C12H4F4Cl2O2 (space group #2)
functional: PET-MAD-S 1.6+D3(BJ) (machine-learned potential)
volume: 12.5 Å³/atom

C10F8 (space group #14), at 1.5 GPa
functional: r2SCAN+D3(BJ)
volume: 10.9 Å³/atom
observed: C10F8 (P21/c) at ambient pressure: volume 11.76 Å³/atom (100 K, diffraction)

Zr3NiGa2Al3 (space group P-62m)
functional: SevenNet-l3i5 (machine-learned potential)
volume: 17.2 Å³/atom

K3RbCdP2 (space group #160)
functional: PBEsol
volume: 36.2 Å³/atom